How well do first-principles methods describe Ba2PCl (R-3m)?

Lattice constant a. Calculations give 4.588 Å with GGA-PBEsol, 4.66 Å with r2SCAN meta-GGA and 4.556 Å with DFT-LDA. In the lab it is 4.631 Å (diffraction).

Volume. Calculations give 34.29 Å³/atom with HSEsol, 35.03 Å³/atom with AM05, 34.19 Å³/atom with PET-OMAD-S (machine-learned potential), 36.38 Å³/atom with PET-OMat-S (machine-learned potential), 34.79 Å³/atom with r2SCAN+rVV10, 35.57 Å³/atom with r2SCAN meta-GGA, 35.39 Å³/atom with rSCAN, 33.92 Å³/atom with GGA-PBEsol, 34.57 Å³/atom with SevenNet-l3i5+D3(BJ) (machine-learned potential), 35.69 Å³/atom with HSE06 hybrid DFT, 35.77 Å³/atom with MACE-MPA-0 (machine-learned potential), 35.78 Å³/atom with optB88-vdW, 32.7 Å³/atom with DFT-LDA and 35.95 Å³/atom with GGA-PBE. In the lab it is 35.15 Å³/atom (diffraction).

Lattice constant c. Calculations give 22.64 Å with r2SCAN meta-GGA, 21.87 Å with DFT-LDA and 22.33 Å with GGA-PBEsol. Measurements give 22.71 Å (diffraction).